Simulation summary

* TiCr2NbO8 (C222): r2SCAN lattice constant a 5.381 Å, lattice constant b 9.507 Å, lattice constant c 5.371 Å, density 4.506 g/cm³, mean distance to the nearest neighbour 1.928 Å, shortest distance from O to its first shell of neighbours 1.899 Å
* Sb2Se2Te (R-3m), ε_[11-20] = +1%, uniaxial: LDA volume 27.2 Å³/atom; vs experiment: unstrained Sb2Se2Te (R3m): volume = 28.79 Å³/atom (diffraction)
* C6H9N5Pd (P-1), at 2 gigapascals: HSE06+D3(BJ) volume 8.8 Å³/atom; vs experiment: C6H9N5Pd (P-1) at ambient pressure: volume = 10.02 Å³/atom (150 K, diffraction)
* TiS (P-6m2), (11-20)-plane biaxial strain: +1.6%: GFN1-xTB (tight binding) volume 16.0 Å³/atom; vs experiment: unstrained TiS (R-3m): volume = 14.86 Å³/atom (diffraction)